Calculated properties

Ti₃MoSi₂C₆ (#5), neutral Si monovacancy, 36-atom cell
functional: r2SCAN meta-GGA
remark: doubtful: the average over energy may be far from the value at the Fermi level itself, and can even change the other way
DOS within ~0.4 eV of EF: 0.280 states/eV per atom

InGaN₂ (#31), (100)-oriented surface, 6.7 Å film
functional: GGA-PBEsol
ionization energy: 5.56 eV

Mg₂ZnO₃ (#164), neutral O monovacancy (next to 6 Mg), 24-atom cell, from the pure elements
functional: PBE+D3
remark: doubtful: it includes the strain energy of another functional's geometry
defect formation energy: 7.01 eV

InTeI (P21/c), sheet, 1 layer
functional: r²SCAN+D3(BJ)
average nearest-neighbor distance ⟨dNN⟩: 2.891 Å
out-of-plane distance between the outermost atoms: 3.815 Å
cell parameter a: 7.720 Å
lattice parameter b: 8.129 Å

MgZn₃O₄ (#156), substitutional P impurity at the O site (site 2 of 4), 1 in 16
functional: GGA-PBE
calculated largest Eg near the Fermi energy: 0.270 eV
calculated highest occupied to lowest unoccupied eigenvalue gap: 0.000 eV
experiment: Mg0.25Zn0.75O (alloy, wurtzite, P63mc): band gap 3.8 eV (film, 300 K, optical absorption)

δ′-NbN (P63/mmc), (10-10) surface, 10.3 Å film
functional: GGA-PBE
vacuum work function: 3.66 eV
experiment: NbN (phase not stated): work function 3.92 eV

TaNbP2 (Pc)
functional: PET-OMAD-S (machine-learned potential)
GH: 101.2 GPa
Young's modulus E in the Hill approximation: 257.6 GPa
highest Gamma-point phonon wavenumber of the calculated cell: 396.8 1/cm
ΔE_mix vs. I41md NbP and I41md TaP: -2.270 meV/atom

Cd₂SeTe (#156), (112̄0)-oriented surface, 8.9 Å film
functional: PBE0@PBE
calculated lowest direct bandgap: 2.866 eV

Sn2S3Se (Imm2), P substituting for S (site 3 of 3), 1 in 12
functional: r²SCAN+rVV10
net spin magnetic moment per cell: 1 μB
largest atomic spin magnetic moment: 0.316 μB

tetragonal BaFe₂As₂ (#139)
functional: GGA-PBE
remark: doubtful
cell volume per atom: 20.0 Å^3/atom
experiment: volume 20.43 Å³/atom (293 K, diffraction)

CuPt-ordered GaAlAs₂ (#160), (112̄0)-oriented surface, 8.1 Å film
functional: HSE06@PBE
ionization energy: 5.52 eV

SnSi3C2Ge2 (R3m)
functional: GGA-PBEsol
cell parameter a: 3.602 Å
cell parameter along the c axis: 35.98 Å